Ga₅P₂As₂Sb in Imm2, No. 44 by SevenNet-l3i5+D3(BJ) (machine-learned potential) → lowest zone-center optical phonon frequency (negative if imaginary) 50.10 cm-1
H₂ZnO₂, two-dimensional crystal by PBE+D3 → CBM depth below vacuum 1.15 eV
In6Se7 in P21/m, +1% uniaxial strain along [100] by PET-OMAD-S (machine-learned potential) → E(ε) − E(0) 0.365 meV/atom, uniaxial stress (tension positive) 0.437 GPa
titania-II, uniaxial ε_[001] = +1.6%, ε⊥ = 0 by LAK (remark: doubtful) → electron effective mass m* 2.05 m_e; vs experiment: unstrained TiO2 (anatase, I41/amd): electron mass 1 m_e (single crystal)
L21 MnNi₂Si by DFT-PBE → N(E) within ~0.2 eV of EF 0.687 states/eV per atom, mean magnitude of the group velocity on the Fermi surface 3.939 10⁵ m/s, DOS spin polarization near EF -28.67 %, largest on-site spin moment 3.224 μ_B
InGa₄ScN₆ in Cm, No. 8 by DFT-PBEsol → calculated energy band gap 1.60 eV
hcp magnesium metal, at 4 GPa by DFT (r2SCAN) (remark: without LO-TO splitting) → highest optical phonon frequency at Γ 303 cm-1; vs experiment: Mg (hcp, P63/mmc) at ambient pressure: highest zone-centre phonon 7.23 THz (290 K, Γ3+ mode, from force-constant fit to measured phonon data)
RuZr₂N₃ in P3̄m1, No. 164 by DFT-PBE → mass density 8.042 g cm⁻³, average nearest-neighbor distance 2.219 Å, unit-cell parameter a 3.290 Å, cell parameter along the c axis 7.173 Å, Ru-site bond length averaged over the 6 nearest neighbours 2.153 Å
potassium bromide (KBr) in F4̄3m, No. 216 by r2SCAN+D4 → relative energy (rocksalt phase = 0) 145.3 meV/atom
Nb₂Mo₂SSe₇ in P3m1, No. 156, +1% (0001) biaxial strain by optB88-vdW (remark: doubtful) → N(E) within ~0.4 eV of EF 0.383 states/eV per atom
AgCrSeTe in R3m, +1.5% biaxial strain in the (0001) plane by DFT-PBEsol → (0001) out-of-plane strain -2.229 %
indium sesquioxide (In₂O₃) in Pbcn, No. 60 by DFT-PBE (remark: doubtful: it includes the strain energy of another functional's geometry) → energy per atom referenced to the R3̄c structure 20.95 meV/atom
GeSi3O8 in Immm, at 4 GPa by DFT-PBEsol → V/N 8.1 A^3/atom
CdHg₂Se₃ in C222, No. 21 by Stillinger-Weber (force field) → V/N 28.0 A^3/atom
NaBiF4 in R-3m by r2SCAN+D3(BJ) (remark: doubtful: it includes the strain energy of another functional's geometry) → formation energy from the elements -2.69 eV per atom
Ba₂WVO₆ in Fm3̄m, No. 225 by PBE+U → unit-cell parameter a 8.239 Å
lithium hydroxide (LiOH) in P4/nmm, No. 129, +2% (001) biaxial strain by DFT (LDA) → hole eff. mass (directional harmonic avg.) 1.691 m_e, E(ε) − E(0) 1.550 meV/atom, average of the two in-plane principal stresses (tension taken as positive) 1.569 GPa
CuZr in Pm-3m, +2% biaxial strain in the (111) plane by DFT-PBEsol (remark: doubtful: the average over energy may be far from the value at the Fermi level itself, and can even change the other way) → N(E) within ~0.2 eV of EF 1.399 states/eV per atom
NbWGe₂Si₂ in Cm, No. 8, -1% (001) biaxial strain by DFT (r2SCAN) → N(E) within ~0.2 eV of EF 0.259 states/eV per atom
MoSi2-type TaNi₂, at 9 GPa by DFT-PBE → V/N 12.7 A^3/atom; vs experiment: TaNi2 (I4/mmm) at ambient pressure: volume 13.23 Å³/atom (diffraction)
HfNb₂C₃ in C2/m, No. 12, C2/m ordered phase, 44% dissimilar pairs by PET-OMAD-S (machine-learned potential) → formation energy from the elements -0.79 eV per atom
zirconium diselenide (ZrSe₂), two-dimensional crystal by hybrid DFT (HSE06) → IP 6.00 eV
GaInAsSb in R3m, No. 160 by rev-vdW-DF2 → V/N 30.2 A^3/atom
molybdenum monoarsenide (MoAs) in P6₃/mmc, No. 194 by DFT-PBE → formation energy from the elements -0.15 eV per atom